First-principles data

crystal, symmetry, case, theory, remark, heat of formation [eV per atom], experiment
CuBiOTe, No. 129, -, PBE+D3(BJ), doubtful: it includes the strain energy of another functional's geometry, -0.60, -
TiWNi4, No. 12, -, revPBE, doubtful: it includes the strain energy of another functional's geometry, -0.21, -
W4Ag, No. 69, -, PET-OMat-S (machine-learned potential), -, 0.26, -
AlIn5PAs5, No. 6, -, DFT-r2SCAN, -, -0.42, -
RbBS3, P21/c, -, PW91, doubtful: it includes the strain energy of another functional's geometry, -0.75, -
CaCu5, P6/mmm, -, revPBE, doubtful: it includes the strain energy of another functional's geometry, -0.09, -
Zn3STe2, No. 21, -, DFT-PBEsol, -, -0.49, -
ordered Sn0.5Ge0.5S, No. 11, -, rev-vdW-DF2, -, -0.48, -
ordered Al0.25In0.5Ga0.25Te0.75Se0.25, No. 71, -, SevenNet-l3i5 (machine-learned potential), -, -0.26, -
In4Ga2As3P3, No. 1, -, rSCAN, doubtful: it includes the strain energy of another functional's geometry, -0.40, -
ZrTi2SnS8, Pm, -, DFT (LDA), doubtful: it includes the strain energy of another functional's geometry, -1.34, -
Cd3S2Te, No. 12, -, DFT-r2SCAN, -, -0.56, -
rhombohedral bismuth triselenide, No. 166, -, r2SCAN+D3(BJ), -, -0.44, "formation enthalpy -139.6 kJ/mol, or -0.2894 eV/atom (powder, 298 K, EMF of concentration cells)"
Mo4SeS5Te2, -, sheet, DFT-r2SCAN, -, -0.76, -
boron subphosphide, No. 166, -, DFT-PBE, -, -0.30, "formation enthalpy -129.7 kJ/mol, or -0.19204 eV/atom (298 K, from white phosphorus; uncertainty up to 25 kcal/mol; assumed Debye temperature used, vapour equilibrium)"
LuInScAlO6, No. 146, -, DFT-PBEsol, -, -2.94, -